Calculated properties

## orthorhombic VGaS₄ in Cmmm, at 5 GPa
SevenNet-l3i5 (machine-learned potential) results
average volume per atom: 18 Å³/atom

## tetragonal SnTi₂SrO₆ in P4/mmm, at 4.5 GPa
PET-OMat-S (machine-learned potential) results
average volume per atom: 12 Å³/atom

## CdHgTe2 in P4/mmm
r²SCAN+rVV10 results
average volume per atom: 28 Å³/atom

## monoclinic PtSnS₂Te₂ in P2/m, (001) plane strained biaxially by -1.5%
DFT (PBEsol) results
average volume per atom: 24 Å³/atom

## rhombohedral Mg₂PbI₆ in R3m, -2.4% uniaxial deformation along [0001]
PET-MAD-S 1.6+D3(BJ) (machine-learned potential) results
average volume per atom: 36 Å³/atom

## monoclinic Cu₃Al₃InSc₂O₁₂ in Cm
DFT (PBEsol) results
average volume per atom: 11 Å³/atom

## orthorhombic InAuCs₂Cl₆ in Pmn2₁, at 4 GPa
DFT (PBE) results
average volume per atom: 27 Å³/atom

## A15 trivanadium silicide, (111) plane strained biaxially by -1%
PET-OMat-S (machine-learned potential) results
average volume per atom: 13 Å³/atom
measured: unstrained V3Si (Pm-3n): volume = 13.15 Å³/atom (diffraction)

## monoclinic ZrHfS₂Se₂ in Pm
r²SCAN+rVV10 results
average volume per atom: 24 Å³/atom

## double perovskite Pb₂ScSbO₆, (001) plane strained biaxially by +1.5%
DFT (PBEsol) results
average volume per atom: 14 Å³/atom

## hexagonal molybdenum phosphide (MoP) in P6̄m2, (101̄0) plane strained biaxially by -2%
DFT (PBE) results
average volume per atom: 14 Å³/atom
measured: unstrained MoP (P-6m2): volume = 14.35 Å³/atom (diffraction)

## monoclinic PbCu₂O₂ in C2/c
DFT (PBE) results
average volume per atom: 16 Å³/atom
measured: volume = 15.08 Å³/atom (diffraction)

## monoclinic Al₃NiCa₂O₈ in P2₁
PBE+U results
average volume per atom: 13 Å³/atom

## omega-titanium
PET-OMAD-S (machine-learned potential) results
average volume per atom: 16 Å³/atom
measured: Ti (P63/mmc): volume = 17.64 Å³/atom (diffraction)

## hexagonal AlWTa in P6̄m2
DFT (PBEsol) results
average volume per atom: 17 Å³/atom

## 4H-germanium
DFT (PBEsol) results
average volume per atom: 23 Å³/atom
measured: Ge (Fd-3m): volume = 22.64 Å³/atom (298 K, diffraction)